Computed values

1. AuCuCs2Cl2Br4 (space group I4/mmm), (100)-oriented surface, film thickness 14.9 Å: SCAN+rVV10 ionization energy 6.02 eV
2. CrAsSe (space group P2_13), (001)-oriented surface, film thickness 12.1 Å: DFT-PBEsol ionization energy 4.87 eV
3. Zn2Hg2CdTe5 (space group I-4m2), (100)-oriented surface, film thickness 8.9 Å: DFT (LDA) ionization energy 5.18 eV
4. SnSiGe2 (space group P-3m1), (10-10) surface, 7.1 Å film, hydrogen-capped: r2SCAN+SOC ionization energy 4.59 eV
5. Ti2Hf3S4Se6 (space group Cm), 2D slab, 2-layer: mBEEF ionization energy 6.07 eV
6. AlGaIn2Te4 (space group I-42m), (100)-oriented surface, film thickness 8.3 Å: DFT-HSE06 ionization energy 5.57 eV
7. ZrICl (space group C2/m), 2D slab, 2-layer: HISS ionization energy 4.67 eV
8. Mg2TaN3 (space group C2/c), (110) surface, 9.9 Å film: HSEsol ionization energy 4.99 eV
9. In4GaAs5 (space group I-4m2), (100) surface, 8.5 Å film: DFT-HSE06 ionization energy 5.28 eV
10. InSbSe (space group Pm), 2D slab, 4-layer: rVV10 (remark: doubtful) ionization energy 3.88 eV
11. BiCuO2 (space group C2/m), (010)-oriented surface, film thickness 5.4 Å: DFT-r2SCAN ionization energy 4.45 eV
12. YSiTe3, neutral Y vacancy (VY) in a sheet, periodic cell with 40 atoms: DFT-HSE06 ionization energy 5.89 eV
13. AlLiP2S6, Te replacing P (TeP) in a sheet, 1/8 substitution: MS0 ionization energy 5.87 eV
14. Cu2SiS3 (space group Cmc2_1), (110)-oriented surface, film thickness 5.4 Å: DFT-HSE06 ionization energy 6.15 eV
15. cotunnite (PbCl2) (space group Pnma), (110) surface, 5.4 Å film: DFT (LDA) ionization energy 7.14 eV
16. HgGeSe (space group Pmn2_1), (100)-oriented surface, film thickness 9.7 Å: DFT-HSE06 ionization energy 4.91 eV
17. Mo2S2SeTe, 2D slab: r2SCAN+rVV10 (remark: doubtful) ionization energy 5.28 eV
18. ordered W0.5Mo0.5S2 (space group Pc), 2D slab, 1 layer thick: r2SCAN+D3(BJ) ionization energy 6.01 eV
19. 3R-WS2, 2D slab, 4-layer: LDA+SOC (remark: doubtful) ionization energy 5.43 eV; vs experiment: WS2 (R3m): ionisation energy 5.74 eV (film, 1 layer)
20. AuHfN (space group R-3m), (10-11)-oriented surface, film thickness 12.1 Å: HISS (remark: doubtful: the cells may differ in a second way, such as a distortion that only some of them made, so their differences needn't come from the stated change) ionization energy 4.86 eV
21. RbPS3 (space group Immm), (110)-oriented surface, film thickness 5.4 Å: DFT-HSE06 ionization energy 5.97 eV
22. NbBiBa2O6 (space group C2/m), (010)-oriented surface, film thickness 9.0 Å: DFT-PBEsol ionization energy 4.33 eV
23. CdZn2Se3 (space group P31m), (10-10) surface, 18.4 Å film: DFT-HSE06 ionization energy 6.20 eV
24. γ-InSe, 2D slab, 1 layer thick: HSE06+D3 ionization energy 6.46 eV
25. SnAg2CaS4 (space group I-42m), (100)-oriented surface, film thickness 9.2 Å: r2SCAN+D3(BJ)-ATM ionization energy 5.81 eV
26. AgLaCs2I6 (space group P-3m1), (10-10)-oriented surface, film thickness 21.7 Å: DFT-HSE06 ionization energy 5.74 eV
27. Ga5N2As2Sb (space group R3m), (11-20)-oriented surface, film thickness 7.4 Å: DFT-r2SCAN ionization energy 5.06 eV
28. V3PO7 (space group R3m), (11-20)-oriented surface, film thickness 8.0 Å: DFT-HSE06 ionization energy 5.80 eV
29. CdGeO3 perovskite (space group Pnma), (100)-oriented surface, film thickness 10.6 Å: HSEsol+SOC ionization energy 6.91 eV
30. TbLiSe2 (space group R-3m), (11-20)-oriented surface, film thickness 8.1 Å: DFT-HSE06 ionization energy 5.25 eV
31. ilmenite-type SnZnO3 (space group R-3), (0001)-oriented surface, film thickness 9.4 Å: DFT-PBEsol ionization energy 6.95 eV
32. InSrBF6 (space group P1), 2D slab, 1 layer thick: vdW-DF (remark: doubtful) ionization energy 7.34 eV